## HfTaAl2 in Cmmm, #65
MS1 results
mean atomic volume: 17.4 Å^3/atom

## IrAg2CuAl4 in P3m1, +0.8% uniaxial strain along [11-20]
PET-MAD-S 1.6 (machine-learned potential) results
remark: without LO-TO splitting
top zone-centre optical mode: 367 cm⁻¹

## BiSb3P4O4 in P1, #1
rVV10 results
formation energy per atom: -0.82 eV atom⁻¹

## anti-NiAs-type NbN
PET-OMAD-S (machine-learned potential) results
remark: without LO-TO splitting
top zone-centre optical mode: 658 cm⁻¹

## CdBeSSe in Pmn2_1, #31, +2.4% biaxial strain in the (001) plane, other dimensions held
DFT-r2SCAN results
total (electronic + ionic) dielectric constant: 9.5

## H4PbNCl3 in R3, at 12 GPa
DFT-r2SCAN results
lowest q = 0 optical phonon frequency ν_opt (minus sign if imaginary): 75.23 cm⁻¹
orientationally averaged electronic relative permittivity ε_r,∞: 4.032
zero-frequency electronic refractive index (directional average): 2.008
birefringence (n_e − n_o): -0.078

## wurtzite GaP in P6_3mc, #186, at 1 GPa
DFT-PBEsol results
lowest q = 0 optical phonon frequency ν_opt (minus sign if imaginary): 72.32 cm⁻¹
orientationally averaged electronic relative permittivity ε_r,∞: 10.30
zero-frequency electronic refractive index (directional average): 3.210
expt.: GaP (F-43m) at ambient pressure: electronic permittivity 9.11 (300 K), refractive index 2.964 (at 10000 nm)

## Ca2PdAuP2 in P-6m2, #187
DFT-PBEsol results
mean atomic volume: 19.9 Å^3/atom

## LaPdZnGe2 in I-4m2, #119, +2% biaxial strain in the (110) plane, other dimensions held
DFT-HSE06 results
electronic DOS in a window of about ±0.2 eV centered on the Fermi energy: 0.192 states/eV per atom
elastic strain energy: 10.49 meV per atom
avg. in-plane stress (+ = tension): 4.148 GPa

## delta′-Ti2N, -2% biaxial strain in the (100) plane
PET-OMAD-S (machine-learned potential) results
elastic strain energy: 10.16 meV per atom
avg. in-plane stress (+ = tension): -6.774 GPa

## ordered NbAs0.125P0.875 in Cmm2, #35, at 12 GPa
DFT-r2SCAN results
unit cell dimension a: 6.597 angstrom
length of lattice vector b: 6.620 angstrom
unit-cell parameter c: 11.20 angstrom
crystallographic density D_x: 7.029 g/cm3
average nearest-neighbor distance ⟨d_NN⟩: 2.496 angstrom
smallest first-neighbour distance of phosphorus: 2.488 angstrom

## B3N2P in I-4m2, -0.8% uniaxial strain along [110]
PET-MAD-S 1.6 (machine-learned potential) results
mean atomic volume: 7.6 Å^3/atom

## Cd3Zn4Se7 in R3m, -2% biaxial strain in the (0001) plane
GW (G₀W₀@r2SCAN) results
calculated lowest direct bandgap: 1.693 eV

## Y2CuO2 in I4/mmm, #139, on the lattice of Y2AuO2
DFT-PBEsol results
electronic DOS in a window of about ±0.2 eV centered on the Fermi energy: 0.221 states/eV per atom

## CuHg2AlTeS3 in P1
DFT-PBEsol results
mean atomic volume: 23.4 Å^3/atom

## TaIrPtNi in I-4m2
DFT-r2SCAN results
lowest q = 0 optical phonon frequency ν_opt (minus sign if imaginary): 115.9 cm⁻¹